Simulation summary

* corundum-type gallium(III) oxide, -1.6% biaxial strain in the (0001) plane: GGA-PBEsol calculated minimum direct energy gap 3.122 eV; vs expt.: unstrained Ga2O3 (α (corundum), R-3c): smallest direct gap = 5.3 eV
* PbMgSSe [No. 187]: HSE calculated minimum direct energy gap 2.305 eV
* ZnGa6SiN8 [No. 6]: PBE0@PBE calculated minimum direct energy gap 3.833 eV
* orthorhombic germanium monoselenide: GW (G₀W₀@PBE) calculated minimum direct energy gap 1.203 eV; vs expt.: smallest direct gap = 1.15 eV (single crystal, room-temperature absorption)